Pt2TiSe3Te3 (space group P31m), ε_biax = -1.2% in the (0001) plane
functional: r2SCAN+D3(BJ)
cell length a: 6.466 Å
length of lattice vector c: 6.150 Å
crystal density: 7.889 g/cm³
mean nearest-neighbor separation: 2.557 Å
shortest bond length from Te to its first coordination sphere: 2.643 Å
maximum first-shell Te–neighbour separation r_max: 2.833 Å

Ag-Co-Al compound Ag2CoAl3 (space group P4/mmm)
functional: DFT (PBEsol)
bulk modulus B: 129 GPa

Al2S2Se (space group I41md)
functional: DFT-LDA
remark: doubtful: it includes the strain energy of another functional's geometry
formation energy per atom: -1.1 eV atom⁻¹

Mg-Pd-Ag-Au compound Mg2Pd5Ag3Au2 (space group Cm), P = 7.5 GPa
functional: LAK
electronic DOS in a window of about ±0.4 eV centered on the Fermi energy: 0.306 states/eV per atom

tin cadmium sulfide Sn3Cd2S5 (space group R3m)
functional: rev-vdW-DF2
formation energy per atom: -0.6 eV atom⁻¹

SnIn4Te7 (space group P-3m1)
functional: rev-vdW-DF2
electronic DOS in a window of about ±0.4 eV centered on the Fermi energy: 0.393 states/eV per atom

Pb3SnTe4 (space group Cmmm)
functional: DFT (PBEsol)
remark: doubtful: the gap is so narrow that the bands may be inverted
harmonic average of the effective mass of holes over crystal directions: 0.058 mₑ

RbAgSiBr6 (space group P312)
functional: HSE06 hybrid DFT
volume per atom: 36 A^3/atom

zirconium vanadium nitride ZrV2N (space group P4/nmm)
functional: HSE12s
calculated E_gap: 0.0 eV

orthorhombic CsPbBr3 (space group Pnma)
functional: WC
calculated Eg^dir: 2.849 eV

Ca3SbBrCl2 (space group P4/mmm)
functional: HSE06 hybrid DFT
calculated Eg^dir: 2.581 eV
Hill shear modulus: 21.65 GPa
Hill Young's modulus EH: 53.26 GPa
C11: 75.06 GPa
C12: 10.27 GPa
C13: 11.46 GPa

W-Pt-Al compound W2PtAl3 (space group R-3m), at the lattice parameters of Ta2PtAl3
functional: TASK
calculated E_gap: 0.0 eV

Pb2Mg2SSe3 (space group P3m1), on the lattice of Pb2Cd2SSe3
functional: GLLB-SC
harmonic average of the effective mass of holes over crystal directions: 0.710 mₑ

Sb2O5 (space group Pbam)
functional: DFT (PBEsol)
formation energy per atom: -1.2 eV atom⁻¹
lab value: Sb2O5 (C2/c): formation enthalpy = -971.9 kJ/mol (298 K, Barin thermochemical tables)

Cr-Pd-Rh compound CrPd3Rh5 (space group Imm2)
functional: DFT (PBEsol)
volume per atom: 14 A^3/atom

Ni-Pt compound NiPt5 (space group P4/mmm)
functional: r2SCAN meta-GGA
remark: doubtful
net spin moment: 0.5 μ_B/atom

gallium sulfide Ga2S3 (space group Cm), under uniaxial strain of +1.6% in the [001] direction, other dimensions fixed
functional: DFT (PBEsol)
average electron effective mass: 0.30 mₑ

Hf-Ir-Al compound HfIr5Al4 (space group P4/mmm), uniaxial [001] strain of +0.75%
functional: DFT (PBEsol)
calculated E_gap: 0.0 eV

Pb2SeTe (space group Fd-3m)
functional: HSE12
remark: doubtful: it includes the strain energy of another functional's geometry
total-energy difference E − E(ordered P4/mmm): -26.29 meV/atom

copper magnesium chloride Cu2MgCl4 (space group Aem2), P = 2 GPa
functional: GFN1-xTB (tight binding)
remark: doubtful
harmonic average of the effective mass of holes over crystal directions: 5.245 mₑ

CaRbCO3F (space group P-6m2)
functional: r2SCAN+D3(BJ)
remark: doubtful: it includes the strain energy of another functional's geometry
formation energy per atom: -2.7 eV atom⁻¹

Sr2CaSe3 (space group Cmcm), +1.12% shear strain between [001] and [010]
functional: DFT (PBEsol)
calculated E_gap: 1.6 eV

indium gallium aluminum phosphide In2GaAlP4 (space group P3m1)
functional: B3PW91
calculated E_gap: 2.0 eV
lab value: Al0.25Ga0.25In0.5P (alloy, F-43m): band gap = 2.25 eV (disordered alloy, at direct-indirect crossover composition)

C4H8N2S2 (space group C2/c), at 6 GPa
functional: PBEsol+D3(BJ)
average electron effective mass: 1.63 mₑ

LuAg2 (space group P6/mmm)
functional: PET-MAD-S 1.6 (machine-learned potential)
formation energy per atom: -0.2 eV atom⁻¹

tungsten gallium carbide W3GaC2 (space group P63/mmc), ε_biax = -1.6% in the (0001) plane
functional: HSE06 hybrid DFT
electronic DOS in a window of about ±0.4 eV centered on the Fermi energy: 0.492 states/eV per atom

C17H15NO4 (space group P1)
functional: HSE06+D3
maximum first-shell O–neighbour separation r_max: 1.228 Å

cesium sodium rhodium fluoride Cs2NaRhF6 (space group Fm-3m)
functional: TPSSh
calculated E_gap: 3.6 eV

Mo-Co compound Mo7Co (space group Im-3m)
functional: DFT (PBEsol)
remark: without LO-TO splitting
highest Γ-point phonon frequency: 278 1/cm

lithium niobium oxide LiNb13O33 (space group C2/m), strained +1.5% in shear between [100] and [010]
functional: HSE06 hybrid DFT
shortest bond length from O to its first coordination sphere: 1.747 Å
maximum first-shell O–neighbour separation r_max: 2.236 Å

Mo3VSe5Te3 (space group P3m1)
functional: r2SCAN+rVV10
net spin moment: 0.1 μ_B/atom

Pt-Ni compound Pt5Ni3 (space group P4/mmm), spin-unpolarized
functional: vdW-DF2
remark: doubtful: it includes the strain energy of another functional's geometry
total energy relative to the FM-initialised calculation: 61.54 meV per Ni atom